Pd2Si (Pnma) by DFT (r2SCAN) -> cell volume per atom 14.2 Å^3/atom; vs lab value: Pd2Si (P-62m): volume = 13.94 Å³/atom (diffraction)
Li2ZrTeO6 (R3) by DFT (PBE) -> cell volume per atom 11.1 Å^3/atom; vs lab value: volume = 10.69 Å³/atom (diffraction)
Ra₂HgWO₆ (I4/m) by r2SCANh -> cell volume per atom 15.5 Å^3/atom
chalcopyrite InGaP2 (I-42d) by r2SCAN+rVV10 -> cell volume per atom 22.6 Å^3/atom
Er3Au3Sb4 (I-43d) by DFT (r2SCAN) -> cell volume per atom 23.8 Å^3/atom
CsTaB₂O₆ (Pmn2₁) by DFT (PBE) -> cell volume per atom 15.1 Å^3/atom; vs lab value: volume = 14.41 Å³/atom (diffraction)
K₂AgBr₃F (Amm2) by r2SCAN+rVV10 -> cell volume per atom 27.8 Å^3/atom
sulvanite-type Cu₃TaTe₄ by hybrid DFT (HSE06) -> cell volume per atom 27.3 Å^3/atom
La₈Sb₃I₈ (P3̄m1) by DFT (r2SCAN) -> cell volume per atom 42.2 Å^3/atom
Sr₂Cu₃O₅ (Cmmm) by r2SCAN+rVV10 -> cell volume per atom 13.6 Å^3/atom
BaAgSn (P6̄m2) by DFT (r2SCAN) -> cell volume per atom 30.9 Å^3/atom
Pd₃IBr₅ (P1) by HSE06+D3 -> cell volume per atom 26.9 Å^3/atom
half-Heusler TiPdSn by hybrid DFT (HSE06) -> cell volume per atom 19.4 Å^3/atom
AgGaSe2 (P3221) by r2SCAN+rVV10 -> cell volume per atom 23.6 Å^3/atom; vs lab value: AgGaSe2 (I-42d): volume = 24.42 Å³/atom (diffraction)
CsBr (F4̄3m) by r2SCAN+rVV10 -> cell volume per atom 65.9 Å^3/atom
Tl₂SnS₃ (C2/m) by DFT (r2SCAN) -> cell volume per atom 28.2 Å^3/atom; vs lab value: volume = 27.15 Å³/atom (diffraction)
SrCa (Fd3̄m) by DFT (r2SCAN) -> cell volume per atom 49.6 Å^3/atom
EuTh₂As₂ (Pnma) by DFT (r2SCAN) -> cell volume per atom 28.2 Å^3/atom
BaCu6P2 (I4/mmm) by r2SCAN+rVV10 -> cell volume per atom 15.7 Å^3/atom
RbKPb2S3 (P-1) by r2SCAN+rVV10 -> cell volume per atom 30.9 Å^3/atom
Fe₃Co₃Si₂ (P4₂/mcm) by r2SCAN+rVV10 -> cell volume per atom 10.8 Å^3/atom
Sr2CoReO6 (P21/c) by DFT (r2SCAN) -> cell volume per atom 12.2 Å^3/atom; vs lab value: Sr2CoReO6 (I4/m): volume = 12.30 Å³/atom (diffraction)
Ti2SbTe2 (R-3m) by r2SCAN+rVV10 -> cell volume per atom 25.2 Å^3/atom
Lu5Mg24 (I-43m) by DFT (r2SCAN) -> cell volume per atom 23.7 Å^3/atom